Calculated properties

## K2NiF4-type Ba2ZrO4
r²SCAN results
density: 6.02 g/cm³
energy above competing phases: -9 meV/atom
cohesive energy: 6.40 eV/atom

## Tl2TeS4 (P21/c)
HSE06 results
computed least direct gap: 1.38 eV

## MnGaF5 (C2/c)
r²SCAN results
net magnetic moment: 0.00 μB/atom

## Pr3Pt3Sb4 (I-43d), neutral Sb vacancy, Sb-rich
r²SCAN results
formation energy: 1.73 eV

## LiTi4O8 (Cm), (110) surface
r²SCAN results
surface energy: 0.81 J/m2

## Ag2MgSiS4 (Pc), elements: metals
HSE06 results
energy of the cheapest swap of two unlike atoms: 0.35 eV

## K2PbTe2 (Cmc21), (130) surface
RPBE results
remark: relaxed again to a c axis 26% longer than its try's
adsorption energy of H by RPBE: 1.21 eV

## Ruddlesden-Popper Sr2TiO4 (I4/mmm)
PBE0 results
formation energy: -3.19 eV/atom
observed: formation enthalpy = -2288 kJ/mol (298 K, Kubaschewski's thermochemical tables)

## Sc3Bi2S (Immm), (103) surface
r²SCAN results
surface energy: 0.44 J/m2

## Ca2Pd3 (Immm)
r²SCAN results
computed band gap: 0.00 eV

## Ba9Nb10O30 (P-1), (001) surface
r²SCAN results
surface energy: 1.14 J/m2

## lanthanum gallium garnet (Ia-3d)
r²SCAN results
formation energy: -2.75 eV/atom

## Ca3Cu3Ga8 (Immm), (012) surface
r²SCAN results
surface energy: 1.02 J/m2

## Bi3SbTe6 (R-3m)
HSE06+D3 results
computed least direct gap: 0.46 eV
computed band gap with spin-orbit coupling: 0.11 eV
density: 7.92 g/cm³
energy above competing phases: 2 meV/atom

## barium hexafluorophosphate (P-4m2)
DD-r2SCANH with spin-orbit coupling results
computed band gap: 14.81 eV

## Ba2Pt10H (Cmm2)
r²SCAN results
net magnetic moment: 0.00 μB/atom